First-principles data

Hf3TiP4 (P3m1) was studied in PBEsol+DMFT, where its maximum long-time d-shell magnetic moment in the paramagnetic phase equals 0.107 μ_B, its largest equal-time local magnetic moment of any d shell equals 1.605 μ_B and its m*/m_band equals 1.064. Mg5STe4 (R3m) was studied in PBEsol, where its ΔEf equals -0.91 eV per atom. CdZn3S3Se (P3m1, trigonal) was studied in PBEsol, where its C13 equals 44.57 GPa, its C33 equals 129.1 GPa, its C44 equals 22.97 GPa, its Poisson's ratio (Voigt–Reuss–Hill average) equals 0.326, its polycrystalline longitudinal elastic wave velocity vl equals 4.730 km/s and its polycrystalline shear wave velocity equals 2.401 km/s. Within TPSS, Sr2Ca2Ru4Si3Ge (I4mm) (remark: doubtful: it includes the strain energy of another functional's geometry) is found to have an energy of mixing ΔE_mix (reference states: SrCaRu2Ge2 and SrCaRu2Si2, both in space group P4mm) of -2.769 meV/atom. Within LAK, Zr2AlIn (Pmmm, orthorhombic) is found to have a ΔEf of -0.40 eV per atom. Within PET-OMat-S (machine-learned potential), ellisite (Tl3AsS3) (R3m, rhombohedral) is found to have a ΔEf of -0.32 eV per atom. Ba2AgAuO4 (C2/m, monoclinic) (+1.12% [100]/[001] shear strain) was studied in PBE0+SOC, where its theoretical band gap equals 2.80 eV. Zr2CO (R-3m) was studied in HSE06, where its volume equals 12.5 Å3/atom. Within PBEsol, CsYTe2 (P63/mmc) is found to have a C13 of 19.22 GPa, a C33 of 55.71 GPa, a C44 of 19.92 GPa, a Poisson's ratio (Voigt–Reuss–Hill average) of 0.258, a polycrystalline longitudinal elastic wave velocity vl of 3.146 km/s and a polycrystalline shear wave velocity of 1.797 km/s. HgAlSBr (P3m1, trigonal) (at the lattice parameters of HgAlSCl) was studied in PET-MAD-S 1.6+D3(BJ) (machine-learned potential) (remark: without LO-TO splitting), where its maximum zone-center phonon frequency (no LO-TO splitting) equals 529 cm⁻¹. Within PBEsol, Al5Zn (P-6m2, hexagonal) is found to have a bulk modulus B0 of 79 GPa. Ca4Au4AsP3 (Fmm2) was studied in HISS, where its theoretical band gap equals 0.00 eV. Si4CGe3 (Amm2, orthorhombic) was studied in r2SCAN, where its DOS near EF (about ±0.2 eV) equals 0.054 states/eV per atom. CoN (F-43m, cubic) (-3% strain applied along the [110] axis) was studied in LDA, where its volume equals 9.0 Å3/atom. Sc2InN3 (P-3m1, trigonal) (-3.6% (0001) biaxial strain) was studied in evGW@r²SCAN, where its theoretical lowest direct band-gap energy E_dir equals 3.376 eV. Cs2TaOI4Br (I4mm, tetragonal) was studied in OFR2, where its volume equals 38.8 Å3/atom. SrBi2S6 (P-31m, trigonal) (+1% strain applied along the [1-100] axis) was studied in r2SCAN, where its volume equals 28.2 Å3/atom. Within r2SCAN, CdAu2GeS2Se2 (C2, monoclinic) is found to have a mean distance d_avg of the 4 nearest atoms from the Cd site of 2.636 angstrom. Cs5F4Cl (C2/m, monoclinic) was studied in r²SCAN+D3(BJ)-ATM, where its ΔEf equals -2.75 eV per atom. As measured, Zr2Pd (I4/mmm) has a volume of 19.87 Å³/atom (diffraction). Zr2Pd (Fmmm, orthorhombic) was studied in EAM (force field), where its volume equals 21.0 Å3/atom. Experiment gives TiO2 (Pnma) a = 9.459, b = 2.958, c = 4.902 Å (diffraction, on the paper's own axes). Experiment gives TiO2 (TiO2-R (ramsdellite), Pnma) at ambient pressure a density of 3.87 g/cm³. Within HSE06, ramsdellite TiO2 (Pnma, orthorhombic) (pressure: 5 GPa) is found to have an a-axis lattice constant of 9.215 angstrom, a lattice constant b of 2.933 angstrom, a c lattice constant of 4.779 angstrom, a density of 4.107 g/cm^3, a mean NN distance of 1.864 angstrom and a minimum first-shell coordination distance d_min of Ti of 1.852 angstrom. Ca2Au2AsP (P3m1) (+1.8% shear strain between [0001] and [11-20]) was studied in SG4 (remark: without LO-TO splitting), where its maximum zone-center phonon frequency (no LO-TO splitting) equals 227 cm⁻¹. NaLiMgSe2 (P3m1, trigonal) (at the lattice parameters of NaLiMgS2) was studied in r2SCAN, where its mean NN distance equals 2.531 angstrom and its avg. 1NN shell distance (Se site) equals 2.630 angstrom. Within PBEsol, Mg5GaSn (P4/mmm, tetragonal) is found to have a resistivity ρ at 300 K of 17.1 μΩ·cm.